With DFT-r2SCAN, we obtain for Al4Nb3C6 (R-3m) a lattice constant a of 3.257 Å, a lattice constant c of 47.77 Å, a density of 5.205 g/cm³ and a mean distance to the nearest neighbour of 2.066 Å.
With DFT-r2SCAN, we obtain for YNiCuZn (R3m) (+2% uniaxial strain along [11-20]) a lattice constant a of 4.157 Å, a lattice constant c of 13.44 Å, a density of 6.756 g/cm³, a mean distance to the nearest neighbour of 2.510 Å, a shortest distance from Ni to its first shell of neighbours of 2.425 Å and a longest distance from Ni to its first shell of neighbours of 3.004 Å.
With r²SCAN+D3(BJ), we obtain for titanium(IV) selenide (No. 186) (ε_biax = -3% in the (0001) plane) a lattice constant a of 3.430 Å, a lattice constant c of 12.50 Å, a density of 5.366 g/cm³, a mean distance to the nearest neighbour of 2.525 Å, a shortest distance from Se to its first shell of neighbours of 2.524 Å and a longest distance from Se to its first shell of neighbours of 2.528 Å. As measured, unstrained TiSe2 (hexagonal, P-3m1) has a density of 5.26 g/cm³.
Calculations on Al₄Cr₃In₄ (No. 8) with DFT-r2SCAN (remark: not the ground state) yield a lattice constant a of 9.465 Å, a lattice constant b of 4.029 Å, a lattice constant c of 10.69 Å, a density of 6.022 g/cm³, a mean distance to the nearest neighbour of 2.833 Å and a β of the conventional cell of 102.0 °.
With DFT-r2SCAN, we obtain for RuV₇ (No. 139) (uniaxial strain ε = -3% along [001]) a lattice constant a of 4.250 Å, a lattice constant c of 11.54 Å, a density of 7.292 g/cm³, a mean distance to the nearest neighbour of 2.542 Å, a shortest distance from V to its first shell of neighbours of 2.533 Å and a longest distance from V to its first shell of neighbours of 3.007 Å.
Calculations on LaAg3Al2 (P6/mmm) with DFT-r2SCAN yield a lattice constant a of 5.742 Å, a lattice constant c of 4.252 Å, a density of 7.065 g/cm³ and a mean distance to the nearest neighbour of 2.799 Å. Experimentally, it has a = 5.565, c = 4.521 Å (diffraction).
With DFT-r2SCAN, we obtain for Mn₃Se₆V (No. 148) (ε_biax = -0.8% in the (0001) plane) a lattice constant a of 6.391 Å, a lattice constant c of 17.59 Å, a density of 5.521 g/cm³, a mean distance to the nearest neighbour of 2.548 Å, a shortest distance from Se to its first shell of neighbours of 2.543 Å and a longest distance from Se to its first shell of neighbours of 2.623 Å.
With r²SCAN+rVV10, we obtain for Nb₂SnTe₆ (No. 12) a lattice constant a of 17.81 Å, a lattice constant b of 3.759 Å, a lattice constant c of 8.097 Å, a density of 6.797 g/cm³, a mean distance to the nearest neighbour of 2.823 Å and a β of the conventional cell of 105.2 °.
Calculations on Ag₅F₄I (No. 87) (ε_biax = +2.25% in the (001) plane) with DFT-HSE06 yield a lattice constant a of 8.279 Å, a lattice constant c of 5.382 Å, a density of 6.682 g/cm³, a mean distance to the nearest neighbour of 2.388 Å, a shortest distance from I to its first shell of neighbours of 2.691 Å and a longest distance from I to its first shell of neighbours of 2.877 Å.
Calculations on C22H10Cl4N2 (P-1) (at 6 GPa) with HSE06+D3 yield a lattice constant a of 6.555 Å, a lattice constant b of 8.149 Å, a lattice constant c of 8.258 Å, a density of 1.983 g/cm³, a mean distance to the nearest neighbour of 1.231 Å and a shortest distance from C to its first shell of neighbours of 1.077 Å.
Calculations on Cu2HgSiO4 (Pmn21) with DFT-r2SCAN yield a lattice constant a of 6.488 Å, a lattice constant b of 5.174 Å, a lattice constant c of 5.720 Å, a density of 7.261 g/cm³, a mean distance to the nearest neighbour of 1.805 Å and a shortest distance from Cu to its first shell of neighbours of 1.965 Å.
Calculations on SSeZn₂ (No. 8) (Cm-ordered, unlike-pair fraction 44%) with DFT-r2SCAN yield a lattice constant a of 20.31 Å, a lattice constant b of 3.907 Å, a lattice constant c of 6.766 Å, a density of 4.758 g/cm³, a mean distance to the nearest neighbour of 2.369 Å and a β of the conventional cell of 109.5 °.
With DFT-r2SCAN, we obtain for GeIn₄Sc₅ (No. 123) (ε_biax = +3% in the (110) plane) a lattice constant a of 3.218 Å, a lattice constant c of 21.65 Å, a density of 5.613 g/cm³, a mean distance to the nearest neighbour of 3.060 Å, a shortest distance from Ge to its first shell of neighbours of 2.875 Å and a longest distance from Ge to its first shell of neighbours of 3.218 Å.
Calculations on famatinite-type In3GaAs4 (I-42m) (+1.5% uniaxial strain along [001]) with DFT-r2SCAN yield a lattice constant a of 5.970 Å, a lattice constant c of 12.16 Å, a density of 5.471 g/cm³, a mean distance to the nearest neighbour of 2.540 Å, a shortest distance from Ga to its first shell of neighbours of 2.477 Å and a longest distance from Ga to its first shell of neighbours of 2.477 Å.
Calculations on half-Heusler ErPtSb with DFT-PBEsol yield a lattice constant a of 6.521 Å, a density of 11.59 g/cm³ and a mean distance to the nearest neighbour of 2.824 Å.
Calculations on CSiSn₃ (No. 46) (external pressure of 4 GPa) with DFT-r2SCAN yield a lattice constant a of 2.908 Å, a lattice constant b of 5.610 Å, a lattice constant c of 24.10 Å, a density of 6.693 g/cm³, a mean distance to the nearest neighbour of 2.303 Å and a shortest distance from C to its first shell of neighbours of 1.657 Å.
With DFT-HSE06, we obtain for Al₄InP₄Sb (No. 160) a lattice constant a of 4.023 Å, a lattice constant c of 49.36 Å, a density of 3.373 g/cm³, a mean distance to the nearest neighbour of 2.399 Å, a shortest distance from Sb to its first shell of neighbours of 2.562 Å and a longest distance from Sb to its first shell of neighbours of 2.796 Å.
Calculations on CdPb₄S₂Te₃ (No. 8) (external pressure of 2 GPa) with DFT-r2SCAN yield a lattice constant a of 14.70 Å, a lattice constant b of 4.297 Å, a lattice constant c of 10.47 Å, a density of 7.869 g/cm³, a mean distance to the nearest neighbour of 2.898 Å and a shortest distance from Te to its first shell of neighbours of 2.898 Å.
With DFT-PBEsol, we obtain for Fe₂Ni (No. 71) (ε_biax = +1% in the (010) plane) a lattice constant a of 2.530 Å, a lattice constant b of 3.334 Å, a lattice constant c of 7.884 Å, a density of 8.510 g/cm³, a mean distance to the nearest neighbour of 2.465 Å and a shortest distance from Ni to its first shell of neighbours of 2.465 Å.
Calculations on C6H2Br2N2O (P212121) (at 2 GPa) with r²SCAN+D3(BJ) yield a lattice constant a of 3.829 Å, a lattice constant b of 6.369 Å, a lattice constant c of 26.58 Å, a density of 2.847 g/cm³, a mean distance to the nearest neighbour of 1.339 Å and a shortest distance from N to its first shell of neighbours of 1.316 Å. Experimentally, C6H2Br2N2O (P212121) has a = 4.098, b = 6.553, c = 26.857 Å (200 K, diffraction, on the paper's own axes).
With HSE06+D3, we obtain for xenon (No. 194) (external pressure of 6 GPa) a lattice constant a of 3.823 Å, a lattice constant c of 6.245 Å, a density of 5.518 g/cm³, a mean distance to the nearest neighbour of 3.823 Å, a shortest distance from Xe to its first shell of neighbours of 3.823 Å and a longest distance from Xe to its first shell of neighbours of 3.824 Å. As measured, Xe (P63/mmc) has a = 4.34 Å (film, 26 K). As measured, Xe (ccp, Fm-3m) at ambient pressure has a density of 3.66 g/cm³ (58 K).
With DFT-r2SCAN, we obtain for Au₃Cu (No. 59) (ε_biax = -0.8% in the (001) plane) a lattice constant a of 4.654 Å, a lattice constant b of 5.548 Å, a lattice constant c of 4.982 Å, a density of 16.90 g/cm³, a mean distance to the nearest neighbour of 2.770 Å and a shortest distance from Cu to its first shell of neighbours of 2.775 Å.
Calculations on Sc₄Se₃Te₃ (No. 166) (ε_biax = -1.5% in the (0001) plane) with HSE06+D3 yield a lattice constant a of 3.924 Å, a lattice constant c of 59.98 Å, a density of 4.979 g/cm³, a mean distance to the nearest neighbour of 2.745 Å, a shortest distance from Sc to its first shell of neighbours of 2.601 Å and a longest distance from Sc to its first shell of neighbours of 2.847 Å.
With DFT-r2SCAN, we obtain for BiCa₂MnO₆ (No. 12) (uniaxial strain ε = -2.4% along [010]) a lattice constant a of 9.568 Å, a lattice constant b of 5.460 Å, a lattice constant c of 5.677 Å, a density of 5.939 g/cm³, a mean distance to the nearest neighbour of 2.029 Å and a shortest distance from O to its first shell of neighbours of 1.897 Å.